Simulation summary

Crystal; Space group; Case; Method; Remark; Result; experiment
BaPd6Ge4; P-6m2; germanium-site indium (9-fold site), substituted fraction x = 1/12; DFT-LDA; -; mean density of states in a window of roughly ±0.4 eV centred on E_F 0.420 states/eV per atom; -
Cd3Se2Te(010); Imm2; slab thickness = 6.6 Å; DFT-LDA; -; IP 5.52 eV; -
MoSi2-type Au2Al; I4/mmm; aluminum-site silver, substituted fraction x = 1/9; DFT-LDA; -; mean density of states in a window of roughly ±0.4 eV centred on E_F 0.254 states/eV per atom; -
Zr3In; I4/mmm; Ta substituting for Zr (site 1 of 2), 1 in 27; GGA-PBEsol; -; mean density of states in a window of roughly ±0.4 eV centred on E_F 0.978 states/eV per atom; -
In7HgP4As4; P1; middle pair; r2SCAN-L; doubtful: it includes the strain energy of another functional's geometry; defect pairing energy (negative when pairing is favourable) 0.077 eV; -
Yb2OS2; P21/c; (010) surface, 13.4 Å film; r²SCAN; -; "average nearest-neighbor distance 2.349 angstrom; extent of the slab's atomic coordinates along the surface normal 12.99 angstrom; shortest interatomic contact 2.080 angstrom"; -
CsCu3O2; P-3m1; copper-site zinc, substituted fraction x = 1/18; HISS; -; "calculated largest E_g near the Fermi energy 2.079 eV; calculated E_LUMO − E_HOMO 1.076 eV; net spin magnetisation per cell 1 μB; maximum local spin moment 0.129 μB"; -
MoMnIr2; P4/mmm; -; r²SCAN; doubtful; "mean density of states in a window of roughly ±0.4 eV centred on E_F 0.640 states/eV per atom; spin polarization near the Fermi level -9.72 %; maximum local spin moment 2.737 μB"; -
Y3AlO6; R-3; neutral oxygen vacancy (next to 1 Al), 40-atom supercell, elemental reference states; HSE; doubtful: it includes the strain energy of another functional's geometry; E_form 6.99 eV; -
LiMnPO4; Cmcm; -; DD-r2SCANH; not the ground state; "calculated largest E_g near the Fermi energy 6.444 eV; calculated E_LUMO − E_HOMO 6.444 eV; maximum local spin moment 4.648 μB"; LiMnPO4 (olivine, Pnma): ordered moment 4.29 μB (for Mn)
Pb2HgO2Cl2(110); C2/m; slab thickness = 11.0 Å; GGA-PBEsol; -; CBM depth below vacuum 3.72 eV; -
Ca3Mg2Al; P4/mmm; (110) surface, 5.4 Å film; DFT-LDA; doubtful: it includes the strain energy of another functional's geometry; surface energy σ 0.72 J m-2; -
Ti7Rh(100); Immm; slab thickness = 4.6 Å; HISS; -; calculated energy band gap 0.00 eV; -
MgZrRhAl; F-43m; neutral rhodium-on-magnesium antisite, 32-atom host supercell; GGA-PBEsol; doubtful; "net spin magnetisation per cell 0.331 μB; maximum local spin moment 0.115 μB"; -
NbSn2PtS8; P2/m; two-dimensional structure, N = 2 layers; r2SCAN+D3(BJ); doubtful; E_vac − E_F 5.67 eV; -
SnZrBr6(11-20); R-3; slab thickness = 17.1 Å; HSE; -; surface energy σ 0.08 J m-2; -
MgY4Te5; I4/m; (100) surface, 9.6 Å film; GGA-PBEsol; -; calculated energy band gap 0.00 eV; -
H6AlO4I; C2/c; aluminum-site gallium, substituted fraction x = 1/4; HSE; doubtful: it includes the strain energy of another functional's geometry; energy of substitution 3.20 eV; -
CuTiGe; P63mc; (11-20) surface, 6.1 Å film; GGA-PBEsol; -; E_vac − E_F 4.56 eV; -
Zn2OS(110); I-42d; slab thickness = 3.5 Å; GGA-PBEsol; -; IP 6.25 eV; -
TaNb6Mo2(001); C2/m; slab thickness = 9.2 Å; r2SCAN+SOC; doubtful: it includes the strain energy of another functional's geometry; surface energy σ 2.53 J m-2; -
Pd6Cu2Ge; C2/m; -; GGA-PBEsol; -; volume 13.9 Å³/atom; -
CsAuSe3(001); C2/c; slab thickness = 7.1 Å; HSE; -; CBM depth below vacuum 2.97 eV; -
half-Heusler TiPtGe; F-43m; germanium-site tellurium, 25% Te-doped; GGA-PBEsol; doubtful: the moment doesn't fit the electron count, so bands are partly filled on this k-mesh; "net spin magnetisation per cell 1.817 μB; maximum local spin moment 0.386 μB"; -